PBEsol run on Ba2FeCu3Ga10 in Cm, at a pressure of 10 GPa finished: mean density of states in a window of roughly ±0.4 eV centred on EF = 0.361 states/eV per atom
PBEsol+DMFT run on Mn6ZnSn in Pm finished: largest persistent d-electron local moment in the paramagnet = 2.165 μB, highest instantaneous on-site magnetic moment of the d electrons = 2.789 μB
HSE06 run on strontium stannate in Imma, uniaxial strain ε = +3.6% along [010] finished: me* = 0.31 m_e
BEEF-vdW run on ordered SrSi0.25Ge0.75 in Cm finished: mean density of states in a window of roughly ±0.2 eV centred on EF = 0.355 states/eV per atom
r2SCAN run on AgYF4 in P4/mmm, at the lattice parameters of AgSbF4 finished: photon energy at which the absorption coefficient reaches 10 μm⁻¹ = 6.165 eV, 589 nm reflectivity = 5.316 %, real refractive index (589 nm) = 1.599, optical extinction coefficient at a wavelength of 589 nm = 0.000, real refractive index (193 nm) = 1.799, optical extinction coefficient at a wavelength of 193 nm = 0.257
PBEsol+DMFT run on TaMoCo4Al2 in P4/mmm, +0.75% (001) biaxial strain finished: largest persistent d-electron local moment in the paramagnet = 0.576 μB, highest instantaneous on-site magnetic moment of the d electrons = 1.765 μB, mass enhancement m*/m = 1.963
RS-DDH run on chalcopyrite cadmium silicon phosphide, -1.5% (001) biaxial strain finished: computed band gap = 2.09 eV; vs observed: unstrained CdSiP2 (I-42d): band gap = 2.2 eV
PET-OMAD-S (machine-learned potential) run on Cs3Rb2AuSbAs in R3m finished: V/N = 38.8 Å^3/atom
PBEsol+DMFT run on TaVSi in P-62m finished: largest persistent d-electron local moment in the paramagnet = 0.550 μB, highest instantaneous on-site magnetic moment of the d electrons = 1.915 μB, mass enhancement m*/m = 1.401
r2SCAN run on ScRhCoSi2 in C2, -1% uniaxial strain along [100] finished: lattice parameter a = 5.426 angstrom, length of lattice vector b = 16.41 angstrom, c-axis length = 5.551 angstrom, calculated density = 6.077 g/cm³, average nearest-neighbour interatomic distance = 2.390 angstrom, minimum first-shell coordination distance d_min of Si = 2.217 angstrom
r2SCAN run on TiNiCu2 in P21/m, +0.5% biaxial strain in the (001) plane finished: lattice parameter a = 5.126 angstrom, length of lattice vector b = 3.788 angstrom, c-axis length = 5.518 angstrom, calculated density = 7.796 g/cm³, average nearest-neighbour interatomic distance = 2.465 angstrom, minimum first-shell coordination distance d_min of Ni = 2.411 angstrom
EAM (force field) run on CoAu2Pd in P4/mmm finished: arithmetic mean of the Voigt and Reuss shear moduli = 45.02 GPa, E_Hill = 124.8 GPa, c11 = 250.6 GPa, c12 = 132.2 GPa, c13 = 167.6 GPa, c33 = 206.9 GPa
PBEsol+DMFT run on Zr3Ni4Sb2As2 in I-42m finished: largest persistent d-electron local moment in the paramagnet = 0.022 μB, highest instantaneous on-site magnetic moment of the d electrons = 0.988 μB
HSE06 run on titanium orthosilicate in Pmmm, -3% (001) biaxial strain finished: computed band gap = 2.90 eV
PBEsol run on alpha-tantalum hemicarbide finished: ΔHf = -0.67 eV atom⁻¹; vs observed: formation enthalpy = -0.72 eV/atom (298.15 K)
rev-vdW-DF2 run on HgTl2PbBr4 in C2/m finished: computed band gap = 1.88 eV
PBEsol+SOC run on HfTiNbSn in P4mm, -1.6% biaxial strain in the (001) plane finished: V/N = 18.6 Å^3/atom
MACE-MPA-0 (machine-learned potential) run on Ti2V2C3N in R-3m finished: B0 = 304 GPa
HSE06 run on La2Ni3 in P-3m1 finished: V/N = 23.2 Å^3/atom; vs observed: La2Ni3 (Cmce): volume = 19.68 Å³/atom (diffraction)
HSE06 run on KLaTi2O6 in C2/m finished: computed band gap = 5.16 eV
PBEsol run on lead iron tantalate in P4/mmm (remark: not the ground state) finished: mean density of states in a window of roughly ±0.2 eV centred on EF = 0.312 states/eV per atom, spin polarization ratio near the Fermi energy = -46.85 %, largest single-site spin moment (m_max) = 3.256 μB; vs observed: Pb2FeTaO6 (alloy, R3m): ordered moment = 3.08 μB (for Fe, 10 K, neutron powder diffraction)
AM05 run on MnSn2TaO8 in Imm2 finished: mean density of states in a window of roughly ±0.4 eV centred on EF = 0.160 states/eV per atom, spin polarization ratio near the Fermi energy = 68.23 %, largest single-site spin moment (m_max) = 3.785 μB
PBEsol run on Na2CuSbS4 in Amm2, -3% (001) biaxial strain finished: average in-plane stress (tensile positive) = -1.151 GPa
SevenNet-l3i5 (machine-learned potential) run on CuAu-ordered In0.5Ga0.5Sb in P-4m2 finished: V/N = 33.1 Å^3/atom